DFT results

At the isotropic Eliashberg theory in r²SCAN level, LaCuCd [P-62m] shows an isotropic Eliashberg Tc (r2SCAN) of 2.8 K. At the r²SCAN+rVV10, for the best-conducting or the mean polarisation level, cubic Nb₆RhPd intermetallic [Pm3̄] shows a lowest plasmon excitation energy (polarization-averaged or polarized along the best-conducting direction) of 10.37 eV. At the r²SCAN level, ScF3 [P6/mmm] shows an atomic volume of 17.9 A^3/atom. Measurements on ScF3 (P6/mmm) find a volume of 17.69 Å³/atom (305 K, diffraction). According to G0W0 with spin-orbit coupling, orthorhombic LiZn₂BS₄ [Pmn2₁] has a computed band gap of 4.74 eV. According to GGA-PBEsol, rhombohedral cobalt nickel beryllium silicide CoNi₂Be₂Si₂ [R3̄m] has an enthalpy of formation of -0.54 eV/atom. According to r²SCAN+rVV10, CsHg2ScCl6 [Cm] has a total magnetic moment per atom of 0.00 μB/atom. At the r²SCAN level, LiSrN [P42/mmc] shows a computed band gap of 0.63 eV. According to HSE, KRhO2 [P63/mmc] has a computed Eg^dir of 3.49 eV. According to r²SCAN, orthorhombic magnesium titanium nitride MgTiN₂ [Pmmn] has an electron band mass of 0.45 m₀. According to DFT-LDA, trigonal lutetium aluminum silicide LuAl₂Si₂ [P3̄m1] (compare: mixture) has a LDA equilibrium volume of 18.40 A^3/atom and an E_f (LDA) of -0.356 eV/atom. At the r²SCANh level, rhombohedral barium mercury oxide BaHgO₂ [R3̄m] shows a total magnetic moment per atom of 0.00 μB/atom. According to GGA-PBEsol, B20 RhSi [P2₁3] has a total magnetic moment per atom of 0.00 μB/atom. At the r²SCAN+rVV10 level, NiNb2S5 [Cmcm] shows a total magnetic moment per atom of 0.00 μB/atom. According to r²SCAN, tetragonal LaPtGa₃ intermetallic [I4mm] has an enthalpy of formation of -0.91 eV/atom. At the r²SCAN+rVV10 level, triclinic NbSeS₃ [P1] shows an electron density-of-states effective mass of 0.79 m₀, a m*e along the lightest axis of 0.25 m₀, a heaviest principal electron mass of 1.70 m₀, a splitting between the lowest and next conduction bands at the conduction band minimum of 1.00 eV, a valence-band DOS effective mass of 1.58 m₀ and a minimum eigenvalue of the hole effective-mass tensor of 0.39 m₀. According to r²SCAN, of the electrons alone, at long wavelengths, CaLaN2H [R3m] has a birefringence Δn of 0.173 and a refractive index n of 2.508.